Calculations on Mn₂ZnCuIn₈ [P422] with MACE-MPA-0 (machine-learned potential) yield a softest optical mode frequency at q = 0 (negative if unstable) of 45.94 cm⁻¹.

Calculations on Bi₄Se₃Te₃ [Pm] ((001) biaxial strain, ε = +0.5%) with PBE+D3(BJ) yield a lattice parameter a of 11.87 Å, a length of lattice vector b of 4.252 Å, a cell length c of 12.15 Å, a ρ_calc of 7.884 g/cm³, a mean distance to the closest neighbouring atom of 2.891 Å and a d_min(Te–first shell) of 2.950 Å.

With DFT (LDA), we obtain for L10 NiFe (uniaxial strain ε = +1.5% along [001]) a D(E) averaged from about 0.2 eV below to about 0.2 eV above EF of 0.606 states/eV per atom, an average vF of 4.834 10⁵ m/s, a spin polarization around the Fermi energy of -37.20 %, a maximum atom-resolved spin moment of 2.660 μB, a strain energy Es of 1.985 meV per atom and a σ (uniaxial, tension positive) of 3.486 GPa. As measured, unstrained NiFe (alloy, Fm-3m) has an ordered moment of 2.6 μB (for Fe, neutron diffuse scattering).

With PET-MAD-S 1.6 (machine-learned potential), we obtain for GaAl₂P₃ [Imm2] (keeping the GaAl₂As₃ lattice) (remark: without LO-TO splitting) a highest Γ-point phonon frequency of 379 cm⁻¹.

Calculations on LaYCu₂Sb₄ [P4mm] ((110) biaxial strain, ε = +2.4%) with SevenNet-l3i5 (machine-learned potential) yield a mean atomic volume of 24.7 A^3/atom.

With DFT (LDA), we obtain for TaNb2C3 [Immm] (-2% biaxial strain in the (001) plane) a maximum first-shell Ta–neighbour separation r_max of 2.188 Å and a strain perpendicular to the (001) plane of 1.357 %.

With DFT-PBEsol, we obtain for FeNi3B4 [Pm] a total magnetic moment per atom of 0.07 μB/atom.

Calculations on anatase TiO2 [I41/amd] with DFT (r2SCAN) yield a calculated lowest direct bandgap of 2.861 eV. In experiments on TiO2 (I41/amd), the smallest direct gap is 3.5 eV (anatase).

Calculations on Ca2LaCP [P4mm] (+0.75% biaxial strain in the (001) plane) with rev-vdW-DF2 yield a D(E) averaged from about 0.2 eV below to about 0.2 eV above EF of 0.095 states/eV per atom.

Calculations on LiNbSO [Pmm2] with DFT-PBE yield a D(E) averaged from about 0.4 eV below to about 0.4 eV above EF of 0.353 states/eV per atom.

Calculations on CsCl-type NiAl (uniaxial strain ε = +3.6% along [001]) with DFT-PBEsol yield a mean atomic volume of 11.8 A^3/atom. As measured, unstrained NiAl (Pm-3m) has a volume of 11.96 Å³/atom (diffraction).

With r2SCAN+D3(BJ), we obtain for MgCdSSe [R3m] (remark: doubtful: it includes the strain energy of another functional's geometry) a formation energy per atom of -1.16 eV per atom.

Calculations on AlInGa₂O₆ [P3̄m1] with DFT-PBEsol yield a calculated lowest direct bandgap of 2.211 eV.

Calculations on Mn₃SnN [Pm3̄m] with SCAN (remark: doubtful) yield a formation energy per atom of -0.21 eV per atom.

With DFT-PBEsol, we obtain for LaYAl₂O₆ [I4̄2m] ((001) biaxial strain, ε = +0.8%) a me* of 0.64 m₀.

With PBE+D4, we obtain for a sheet of Sb2Te3 an ionization energy of 4.90 eV.

With GFN1-xTB (tight binding), we obtain for SiGe [P6₃mc] (keeping the SiSn lattice) a bulk modulus B0 of 62 GPa.

With GFN1-xTB (tight binding), we obtain for InP [P6̄m2] a mean atomic volume of 20.8 A^3/atom. Experimentally, InP (F-43m) has a volume of 25.41 Å³/atom (diffraction).

With PET-MAD-S 1.6 (machine-learned potential), we obtain for Si₆C₅Ge [R3] a mean atomic volume of 11.8 A^3/atom.

With PET-OMat-S (machine-learned potential), we obtain for AlIn₃P₄ [P4̄3m] (+2% [110] uniaxial strain, lateral dimensions fixed) a strain energy Es of 3.530 meV per atom and a σ (uniaxial, tension positive) of 2.245 GPa.

Calculations on In₅N₂P₂As [I4̄m2] ((001) biaxial strain, ε = -1%) with DFT-PBEsol yield a strain perpendicular to the (001) plane of 1.267 %.

With DFT-PBEsol, we obtain for cubic V₃Si a D(E) averaged from about 0.2 eV below to about 0.2 eV above EF of 1.489 states/eV per atom.

With DFT-PBEsol, we obtain for Al₈P₇As [Pmm2] (uniaxial strain ε = +2% along [010]) a calculated band-gap energy of 1.24 eV.

With DFT-PBE, we obtain for cristobalite-type BAsO4 [I-4] (+2% uniaxial strain along [110]) a softest optical mode frequency at q = 0 (negative if unstable) of 193.0 cm⁻¹.